Simulation summary

DFT (PBE) run on TiPtSSe3 (P3m1, no. 156) (remark: doubtful: it includes the strain energy of another functional's geometry) finished: formation energy = -0.8 eV/atom
DFT (PBE) run on YInGa2O6 (R3, no. 146) (remark: doubtful) finished: hole mass (harmonic mean over directions) = 3.015 m_e
DFT (r2SCAN) run on InSbNi2O6 (R3, no. 146), biaxial ε∥ = +1%, (0001) plane finished: largest spin moment on one atom = 1.604 μB; vs measured: InSbNi2O6 (R3): ordered moment 1.89 μB (for Ni, at 1.7 K, by neutron diffraction, on a powder)
DFT (PBE) run on LaTaO4 (Cmc21, no. 36) (remark: doubtful) finished: hole mass (harmonic mean over directions) = 2.829 m_e
DFT (PBEsol) run on Sc2GeSiO7 (Cm, no. 8) (remark: without LO-TO splitting) finished: highest zone-center phonon frequency = 1068 cm-1
DFT (PBE) run on Sr3HfVO7 (I4mm, no. 107) finished: volume = 14 Å³/atom
DFT (r2SCAN) run on Ta8CN7 (Pm, no. 6), -1.5% [100] uniaxial strain finished: longest distance from N to its first shell of neighbours = 2.152 Å, mean transverse strain = 0.525 %
DFT (r2SCAN) run on TiCu (R-3m, no. 166) finished: volume = 14 Å³/atom; vs measured: TiCu (P4/mmm): volume 14.08 Å³/atom (diffraction)
PET-OMat-S (machine-learned potential) run on Ce2RuFeSi2 (P-4m2, no. 115) finished: volume = 19 Å³/atom
DFT (LDA) run on wurtzite AlP (P63mc) finished: bulk modulus = 89 GPa; vs measured: AlP (F-43m): bulk modulus 95 GPa
AM05 run on Ir4In5Ga3 (P-43m, no. 215) finished: calculated band gap = 0.0 eV
HSE06@PBE run on LaY5O9 (Cm) finished: calculated smallest direct gap = 5.749 eV